Computed values

zinc blende copper(I) bromide, uniaxially strained by -1% along [111] by GFN1-xTB (tight binding) => volume 24.4 Å³ per atom [observed: unstrained CuBr (F-43m): volume 23.03 Å³/atom (diffraction)]
WNbC2 [P4/mmm], on the lattice of TaNbC2 by DFT (PBEsol) => mean distance to the nearest neighbour 2.222 Å, mean distance from the W site to its 6 nearest neighbours 2.223 Å